Simulation summary

compound  space group  system  measured  functional  calculated band gap [eV]
ordered AsSeBr0.75Cl0.25  Cm, No. 8  -  -  rVV10  0.9
La2InSn3Al4  Amm2, No. 38  on the lattice of La2InGa3Al4  -  DFT-HSE06  0.0
HfZrGe2O8  Cm  at 5 GPa  -  optB88-vdW  3.6
BaSe3  P-421m  at 1 GPa  BaSe3 (P-421m) at ambient pressure: band gap 1.6 eV (powder, optical absorption edge)  DFT-HSE06  1.9